First-principles data

| crystal | symmetry | case | functional | remark | result | expt. |
|---|---|---|---|---|---|---|
| La6RhCo2 | P-31m | (10-10) surface, 12.1 Å film | PBEsol | - | density of states within about 0.2 eV of the Fermi level 1.063 states/eV per atom | - |
| SnIn₄Ag₃ | P3m1, trigonal | - | HSE06 | doubtful | density of states within about 0.4 eV of the Fermi level 0.326 states/eV per atom | - |
| (110) RhTi₂ surface | I4/mmm, tetragonal | film thickness 8.6 Å | PBEsol | - | surface energy 2.4 J/m2 | - |
| ordered In₀.₇₅Ga₀.₂₅As | P3m1, trigonal | - | CAM-B3LYP | - | theoretical widest gap near the Fermi level 2.545 eV; theoretical gap between filled and empty levels 2.545 eV | In0.75Ga0.25As (alloy, F-43m): band gap = 0.57 eV (13 K, photoluminescence) |
| Pt4NiCu4 | - | (001) film, about 7 Å thick (on the ordered crystal's own axes), with Ag for the outermost Cu | PBEsol | - | work function 5.0 eV | - |
| (112̄0) ZnNiIrSr surface | R3m, rhombohedral | film thickness 4.2 Å | GAM | - | work function 3.8 eV | - |
| Ag₅Au | P4/mmm, tetragonal | - | AM05 | - | volume 17 Å³/atom | - |
| GeSiN₂O | Pc, monoclinic | Cl replacing O (next to 1 Ge and 1 Si), on 1 of 8 sublattice sites | r²SCAN+D3(BJ) | - | theoretical widest gap near the Fermi level 1.817 eV; theoretical gap between filled and empty levels 1.060 eV | - |